YFeNi$_{3}$Pt (#187)
functional: LDA (VWN)
theoretical band gap: 0.00 eV

SbBiSeTe2, sheet, two layers, turned 180°, Te over Se
functional: HSE06
theoretical band gap: 0.73 eV

HfZrGeSiO8 (P2), 2 + 2 superlattice
functional: PBE
theoretical band gap: 4.07 eV

PbSe, sheet, two layers, turned 180°, Pb over a hollow
functional: rev-vdW-DF2
remark: doubtful
ionization potential: 6.21 eV

Si2TeS3 (C2)
functional: GLLB-SC
remark: doubtful
hole mass (harmonic mean over directions): 2.106 m_e

SnBiSbTe4, sheet, two layers, parallel, Te over a deeper Te
functional: rev-vdW-DF2
lattice constant a: 4.389 Å
mean distance to the nearest neighbour: 3.098 Å
height between the outermost atoms: 25.17 Å
spacing of the two layers' centres: 13.96 Å

GaS, sheet, two layers, turned 180°, S over Ga
functional: r2SCAN+D3(BJ)
lattice constant a: 3.575 Å
mean distance to the nearest neighbour: 2.327 Å
height between the outermost atoms: 12.38 Å
spacing of the two layers' centres: 7.797 Å

SbNbC$_{2}$, free-standing 2D crystal
functional: PBE+D3(BJ)
lattice constant a: 3.393 Å
mean distance to the nearest neighbour: 2.095 Å
height between the outermost atoms: 3.664 Å

ordered In$_{0.5}$Al$_{0.5}$Sb$_{0.5}$As$_{0.5}$ (#156), superlattice period 2 + 2
functional: PBEsol
density of states within about 0.4 eV of the Fermi level: 0.049 states/eV per atom

SrO$_{2}$ (#139)
functional: SevenNet-0 (machine-learned potential)
volume: 14.5 Å³/atom
measured: volume = 13.76 Å³/atom (diffraction)

CaLaBi (Cmm2), 2 + 2 superlattice
functional: PBE
density of states within about 0.4 eV of the Fermi level: 0.793 states/eV per atom

HfMgZn4 (F-43m), 1 + 1 superlattice
functional: PBE
volume: 16.6 Å³/atom